Calculated properties

1. PtCaSi [Pnma]: GGA-PBE mean atomic volume 18.9 Å³/atom
2. PaMn2P2 [Pnma]: GGA-PBE maximum local magnetic moment 1.58 μB, saturation magnetization 0.00 T, absolute value of the spin polarization at E<sub>F</sub> 0.0 %, energy of the lowest non-ferromagnetic order relative to the ferromagnetic state -15 meV per magnetic atom
3. ReO3 [P63/mmc]: GGA-PBE shear modulus 116 GPa, Young's modulus (Y) 295 GPa [expt.: ReO3 (cubic, Pm-3m): shear modulus = 125.76 GPa (293 K, Hill average from single-crystal elastic constants, resonance)]
4. Ce2SbN2 [I4/mmm]: GGA-PBE formation enthalpy -1.29 eV/atom
5. Ti<sub>3</sub>NiN<sub>4</sub> [Pm-3m]: r²SCAN maximum local magnetic moment 1.30 μB, saturation magnetization 0.00 T, absolute value of the spin polarization at E<sub>F</sub> 0.0 %, energy of the lowest non-ferromagnetic order relative to the ferromagnetic state -381 meV per magnetic atom
6. MnFe2B [Pnma]: r²SCAN maximum local magnetic moment 3.05 μB, saturation magnetization 2.20 T, absolute value of the spin polarization at E<sub>F</sub> 27 %, energy of the lowest non-ferromagnetic order relative to the ferromagnetic state 125 meV per magnetic atom
7. chromium diphosphide [C2/m]: r2SCAN+rVV10 calculated E<sub>gap</sub> 0.00 eV
8. CuYOSe [R-3m]: an optimally tuned hybrid (PBE-based, with a spin-orbit correction) calculated E<sub>g</sub>^dir − E<sub>g</sub> (optimally tuned hybrid) 0.07 eV
9. V<sub>3</sub>ScKO<sub>5</sub> [P2/m]: r2SCAN+U (remark: the magnetic order is undecided) total magnetic moment per atom 0.15 μB per atom
10. chromium(II) hydride [Fm-3m], nonmagnetic calculation: GGA-PBE volumetric mass density 5.26 g/cm3, E<sub>coh</sub> per atom 2.81 eV/atom, Fermi-level density of states 0.69 per eV per atom
11. Mn<sub>4</sub>BaSiSb<sub>2</sub> [P4/mmm]: r²SCAN total magnetic moment per atom 0.00 μB per atom
12. Rb2HgSe2 [Ibam]: r2SCAN+rVV10 total magnetic moment per atom 0.00 μB per atom
13. Ga<sub>2</sub>Tc<sub>2</sub>MoGe<sub>4</sub> [I4mm]: r²SCAN mean atomic volume 14.6 Å³/atom
14. NiCoLi<sub>4</sub>N<sub>2</sub> [P6/mmm]: r²SCAN formation enthalpy -0.35 eV/atom
15. Pb<sub>2</sub>CdSr<sub>6</sub> [P-62m]: r²SCAN formation enthalpy -0.48 eV/atom
16. NdFeGe3 [I4mm]: r²SCAN (remark: 4f moments left out) total magnetic moment per atom 0.20 μB per atom
17. Al<sub>2</sub>Os<sub>3</sub> [I4/mmm]: r²SCAN total magnetic moment per atom 0.00 μB per atom
18. ThSe2 [Pnma]: HSE calculated E<sub>g</sub>^dir 1.13 eV
19. In<sub>2</sub>Pd<sub>3</sub>Tb [P-3m1]: GGA-PBE formation enthalpy -0.71 eV/atom
20. RuFe [Pm-3m]: r²SCAN volumetric mass density 10.04 g/cm3, energy above the convex hull of competing phases 55 meV atom⁻¹, E<sub>coh</sub> per atom 5.43 eV/atom, Fermi-level density of states 0.72 per eV per atom
21. Mo<sub>2</sub>BaP<sub>2</sub> [I4/mmm]: r²SCAN total magnetic moment per atom 0.00 μB per atom
22. TcSBr [F-43m], nonmagnetic calculation: r2SCAN+rVV10 volumetric mass density 5.51 g/cm3, E<sub>coh</sub> per atom 4.31 eV/atom, Fermi-level density of states 0.488 per eV per atom
23. TlBO2 [P21]: a Pourbaix diagram (r2SCAN, with tabulated energies of ions and oxides) max. dissolved or volatilized atom fraction (O and H not counted, pH 1, E = −0.7 to 0.7 V) 100 %, V(O-containing solid products)/V(parent) at maximum ΔG<sub>pbx</sub> over −0.7 to 0.7 V, pH 1 0.0, maximum Pourbaix decomposition energy at pH 1 from −0.7 to 0.7 V 0.79 eV/atom
24. Ca<sub>2</sub>BN<sub>2</sub>F [Pnma]: r²SCAN mean atomic volume 13.8 Å³/atom [expt.: volume = 13.91 Å³/atom (diffraction)]
25. PdPbCs<sub>2</sub>Cl<sub>6</sub> [I4/mmm], nonmagnetic calculation: r2SCAN+rVV10 mean atomic volume 29.8 Å³/atom
26. VZrAs [I4/mmm]: GGA-PBE volumetric mass density 7.16 g/cm3, energy above the convex hull of competing phases 7 meV atom⁻¹, E<sub>coh</sub> per atom 5.70 eV/atom, Fermi-level density of states 0.67 per eV per atom
27. NSe<sub>2</sub>Br<sub>3</sub> [Fmm2]: HSE calculated E<sub>g</sub>^dir 2.16 eV
28. BiInCs<sub>2</sub> [R3]: r²SCAN total magnetic moment per atom 0.00 μB per atom
29. ULiF<sub>6</sub> [R-3]: r2SCAN+rVV10 formation enthalpy -3.70 eV/atom
30. AlGaRe<sub>2</sub>Ge<sub>2</sub> [P4/nmm]: r²SCAN formation enthalpy -0.14 eV/atom
31. FeAuC<sub>3</sub>N<sub>3</sub> [P2<sub>1</sub>/m]: r²SCAN mean atomic volume 15.7 Å³/atom
32. V2FeB6 [P6/mmm]: GGA-PBE formation enthalpy -0.54 eV/atom